DFT results

Compound	Symmetry	Case	Functional	Remark	Result	experiment
MoZrO4	No. 141	vanadium-for-zirconium substitution, 1 in 4	r2SCAN+rVV10	-	calculated widest gap near the Fermi level 1.221 eV; calculated gap between filled and empty levels 0.000 eV	-
Cd6SeTe5	No. 1	bromine-for-selenium substitution, 1 in 4	HSE06	-	calculated widest gap near the Fermi level 1.308 eV; calculated gap between filled and empty levels 0.000 eV	-
Ca2Ga2O5	Ima2	Ge substituting for O (4-fold site), 1 in 20	HSE06	-	calculated widest gap near the Fermi level 1.831 eV; calculated gap between filled and empty levels 1.831 eV; net spin moment of the cell 2 μB; largest spin moment on one atom 0.608 μB	-
zircon-type scandium arsenate	-	neutral oxygen vacancy, 36-atom cell	r2SCAN	-	calculated widest gap near the Fermi level 3.599 eV; calculated gap between filled and empty levels 3.599 eV	-
Pt4S3Se4Te	No. 8	neutral platinum antisite on the sulfur site (site 3 of 3), 24-atom cell	HSE06	-	calculated widest gap near the Fermi level 0.484 eV; calculated gap between filled and empty levels 0.484 eV	-
NiC2N2S2	No. 12	gallium-for-nickel substitution, 1 in 4	HSE06	-	calculated widest gap near the Fermi level 2.019 eV; calculated gap between filled and empty levels 0.000 eV; net spin moment of the cell 5 μB; largest spin moment on one atom 1.411 μB	undoped NiC2N2S2 (C2/m): band gap = 2.5 eV (powder, diffuse reflectance)
NaYP2S6	P-1	-	HSE06	-	calculated widest gap near the Fermi level 3.595 eV; calculated gap between filled and empty levels 3.595 eV	-
Mg5SbZn3S9	No. 1	far pair	r2SCAN	doubtful	calculated widest gap near the Fermi level 0.889 eV	-
AgAlSe2O8	C2/m	In substituting for Al, 1 in 4	LDA	-	calculated widest gap near the Fermi level 1.366 eV; calculated gap between filled and empty levels 1.366 eV	-
Al5GaAs3Sb3	No. 6	tin-for-aluminum substitution (site 2 of 5), 1 in 20	HSE06	-	calculated widest gap near the Fermi level 1.243 eV; calculated gap between filled and empty levels 0.000 eV	-
vanadium pentoxide (V2O5)	No. 14	nitrogen-for-oxygen substitution (site 3 of 3), 10% N	r2SCAN0	doubtful	calculated widest gap near the Fermi level 3.033 eV	undoped V2O5 (orthorhombic layered (Pmmn)): optical gap = 2.38 eV (optical reflectance)
Y3CuSiSe7	P63	neutral Se interstitial, 24-atom cell	r2SCAN+D3(BJ)	-	calculated widest gap near the Fermi level 1.611 eV; calculated gap between filled and empty levels 1.611 eV	-
ZnHg2Cd5S8	No. 1	-	GW (G0W0@r2SCAN)	-	calculated widest gap near the Fermi level 1.463 eV; calculated gap between filled and empty levels 1.463 eV	-
AuCsC2	No. 123	boron-for-carbon substitution, 1 in 32	DD-RSH-CAM	doubtful	calculated widest gap near the Fermi level 2.459 eV; calculated gap between filled and empty levels 2.459 eV	-
CrSrLiF6	No. 149	neutral interstitial hydrogen atom, 27-atom cell	SCAN+rVV10	doubtful	calculated widest gap near the Fermi level 1.110 eV	-
AlSc2YN4	No. 65	selenium-for-nitrogen substitution (next to 1 Al, 4 Sc and 1 Y), 1 in 16	LMBJ	-	calculated widest gap near the Fermi level 1.136 eV; calculated gap between filled and empty levels 0.000 eV	-